Simulation summary

With DFT (LDA), we obtain for WSSe (space group P3̄m1) (uniaxial strain ∥ [112̄0]: +1.5%, transverse dimensions constant) a computed lowest direct bandgap of 1.598 eV. Measurements on WSSe (alloy, P63/mmc) find an optical gap of 1.77 eV (1 layer, micro-photoluminescence peak). Calculations on ordered SnSe₁.₂₅S₀.₇₅ (space group Cm) with DFT-r2SCAN yield a conduction-band effective mass of 0.35 m_e.